DFT results

AgInTe2 (I-42d, No. 122) | vdW-DF3-opt2 | calculated bandgap energy: 0.0 eV; vs measured: band gap 0.96 eV
α-InCl (P213) | GGA-PBEsol | volume: 27 Å³/atom; vs measured: volume 29.56 Å³/atom (diffraction)
ZnSc2S4 (Fd-3m, No. 227) | BLYP | lattice constant a: 10.703 angstrom; vs measured: a = 10.481 Å (cubic spinel, powder X-ray diffraction)
ceria (CeO2) (Fm-3m) | vdW-DF2 | formation energy from the elements: -3.8 eV per atom; vs measured: formation enthalpy -1089 kJ/mol (fluorite, 298 K)